Calculated properties

Compound & Space group & Case & measured & Functional & Result \\
\hline
Au3La3Sb4 & I-43d & temperature: 600, bands: hse06, carriers: holes, doping: 19 & - & r2SCAN's bands fitted to HSE06's (with spin-orbit coupling) & E_CBM − E_VBM of the bands used (HSE06+SOC) 0.77 eV \\
AlFeMgO4 & Imma & - & AlFeMgO4 (spinel, Fd-3m): saturation moment per atom = 0.043 μB & r2SCAN+U & magnetic moment per atom 0.0 μB/atom \\
V2CoNa2KO8 & P-3 & - & - & r2SCAN+rVV10 & magnetic moment per atom 0.0 μB/atom \\
BaSn2 & P-3m1 & - & - & r2SCAN & G 22 GPa; Young's modulus E 55 GPa \\
BeO & P63mc & - & BeO (wurtzite, P63mc): band gap = 10.6 eV & HSE06 & calculated smallest direct gap 9.55 eV \\
Dy2PCl2 & P-3m1 & - & - & r2SCAN, for the best-conducting or the mean polarisation & interband onset energy (interband ε₂ = 1, best-conducting or average polarisation) 2.41 eV; Epl of the lowest plasmon mode (best-conducting or average polarization) 1.82 eV \\
Na2BaCoO4 & I-42m & - & - & r2SCAN+U & maximum magnetic moment on an individual atom 3.02 Bohr magnetons; magnetization 0.49 T; energy advantage of parallel spin alignment over the best alternative arrangement 10 meV per magnetic atom \\
BeZr4B7 (10-12) & P6/mmm & - & - & r2SCAN & E_vac − EF 3.7 eV \\